Simulation summary

WMoTe₄, two-dimensional crystal
functional: DFT-PBE
calculated smallest direct gap: 1.072 eV

In₂Ga₂SSe₃ [P3m1], +2% biaxial strain in the (0001) plane
functional: PBE+D4
calculated smallest direct gap: 0.243 eV

SnGe₃Se₃Te [Pm]
functional: LDA (VWN)
calculated smallest direct gap: 0.486 eV

GaAl₂AsSb₂ [P3m1]
functional: revPBE
calculated smallest direct gap: 0.390 eV

rock-salt NaF [Fm-3m], at 3 GPa
functional: DFT-HSE06
calculated smallest direct gap: 9.011 eV
measured: NaF (Fm-3m) at ambient pressure: band gap = 11.5 eV

Tl2BiSbTe4 [C2/m]
functional: DFT (LDA)
remark: doubtful: the gap is so narrow that the bands may be crossed or inverted
calculated smallest direct gap: 0.044 eV

tin dioxide (SnO₂) [P3₂21]
functional: PBE0
calculated smallest direct gap: 4.135 eV
measured: SnO2 (P42/mnm): band gap = 3.6 eV (n-type)

cesium bromide (CsBr) [Fm-3m], on the lattice of CsCl
functional: DFT-PBEsol
calculated smallest direct gap: 4.667 eV
measured: unstrained CsBr (CsCl type, Pm-3m): band gap = 7.3 eV (mostly low-temperature values)

Cs2HfI6 [Fm-3m]
functional: DFT-HSE06
calculated smallest direct gap: 3.034 eV

cubic perovskite sodium niobate
functional: DFT-HSE06
calculated smallest direct gap: 3.579 eV
measured: NaNbO3 (Pbcm): smallest direct gap = 4.45 eV (295 K, spectroscopic ellipsometry)

hexagonal GST-147, +0.5% uniaxial strain along [0001]
functional: HSE06@PBE
remark: doubtful: the step to a band edge, which was taken from another method's bands, may not hold here
calculated smallest direct gap: 0.304 eV

scandium niobate (ScNbO₄) [P-4m2]
functional: GW (G₀W₀@PBEsol)
calculated smallest direct gap: 3.441 eV
measured: ScNbO4 (monoclinic wolframite-type, P2/c): band gap = 4.8 eV (powder, UV-vis diffuse reflectance)

GaAl3Sb2As2 [Pm], +2% uniaxial strain along [010]
functional: WC
calculated smallest direct gap: 0.255 eV

epsilon-bismuth oxide
functional: HSE06@PBE
calculated smallest direct gap: 3.323 eV
measured: Bi2O3 (β, tetragonal, P-421c): band gap = 2.58 eV

lanthanum lutetium oxide (LaLuO₃) [P3m1]
functional: DFT-PBEsol
calculated smallest direct gap: 4.334 eV
measured: LaLuO3 (Pnma): optical gap = 5.6 eV (at an unstated temperature, on a single crystal)

double perovskite BYNO
functional: r²SCAN0
calculated smallest direct gap: 5.497 eV
measured: band gap = 3.8 eV (powder, diffuse reflectance)

tetragonal lead titanate
functional: GW (G₀W₀@PBE)
calculated smallest direct gap: 4.002 eV

Li₃Te₄NbO₁₂ [P1]
functional: DFT-PBE
calculated smallest direct gap: 3.127 eV

CdSnO2 [P4mm], on the lattice of MgSnO2
functional: HSE06@PBE
calculated smallest direct gap: 1.543 eV

B₂NP [R3m]
functional: HSEsol
calculated smallest direct gap: 2.296 eV

sodium lanthanum titanate (NaLaTi₂O₆) [I-42m]
functional: RPBE
calculated smallest direct gap: 2.054 eV

CuAgCl2 [P-4m2], at 3 GPa
functional: PBE0
calculated smallest direct gap: 2.754 eV

Ruddlesden-Popper Sr2ZrO4 [I4/mmm], at 4 GPa
functional: HSE06@PBE
calculated smallest direct gap: 5.291 eV

Mg₃Ge₂O₇ [Cmc2₁]
functional: DFT-PBEsol
calculated smallest direct gap: 3.292 eV